Simulation summary

| compound | symmetry | theory | volume [Å³/atom] | experiment |
|---|---|---|---|---|
| Nb4TaTi4 | Fmm2, no. 42 | DFT (r2SCAN) | 17.6 | - |
| Li2Cd2Ag | P4/m | DFT (PBEsol) | 17.3 | - |
| AuCuIn2Te4 | Fmm2, no. 42 | DFT (r2SCAN) | 31.8 | - |
| HfN8Nb2V2Zr3 | P1, no. 1 | DFT (PBEsol) | 10.8 | - |
| CV2 | Pbcn | DFT (PBEsol) | 10.6 | volume 10.99 Å³/atom (diffraction) |
| GaSF | P3m1 | PET-MAD-S 1.6+D3(BJ) (machine-learned potential) | 19.1 | - |
| CdCu2Pt4Sc8Zn | P2/m, no. 10 | hybrid DFT (HSE06) | 18.1 | - |
| Pd5Te | C2/m | DFT (r2SCAN) | 16.2 | - |
| orthorhombic CaGeO3 perovskite | - | rigid-ion Morse (force field) | 10.5 | volume 10.32 Å³/atom (diffraction) |
| Cd2Pb2Se5Sn | R-3m, no. 166 | DFT (PBEsol) | 25.5 | - |
| AlV3 | P4/mmm, no. 123 | DFT (r2SCAN) | 13.7 | - |
| HfS2SeTaTe | Pm, no. 6 | r²SCAN+rVV10 | 23.7 | - |
| As3Ga3In2Sb2 | Cm, no. 8 | DFT (PBEsol) | 27.1 | - |
| AsSU | P4/nmm, no. 129 | rVV10 | 21.5 | volume 20.41 Å³/atom (diffraction) |
| Ga2PdSc3 | P4/mmm, no. 123 | DFT (r2SCAN) | 18.4 | - |
| FeHf4Zn | P4/mmm, no. 123 | SevenNet-0 (machine-learned potential) | 18.8 | - |
| Li2MgS4Sn | Pc, no. 7 | SevenNet-0 (machine-learned potential) | 22.9 | - |
| CdPb4S3Se2 | I4mm, no. 107 | DFT (PBEsol) | 25.7 | - |
| CuLaPdSn2 | P4/nmm, no. 129 | MACE-MPA-0 (machine-learned potential) | 22.7 | - |
| CdKP2Rb3 | R3m, no. 160 | DFT (PBEsol) | 38.2 | - |
| As2CoLaNi | I-4m2, no. 119 | DFT (PBEsol) | 16.7 | - |
| CoFe8Pt2Rh | C2/m, no. 12 | SevenNet-l3i5 (machine-learned potential) | 12.6 | - |
| MgBe2N2 | P-3m1 | DFT (r2SCAN) | 7.6 | volume 7.70 Å³/atom (diffraction) |
| BrCl2RbSr | P4/mbm, no. 127 | DFT (r2SCAN) | 35.4 | - |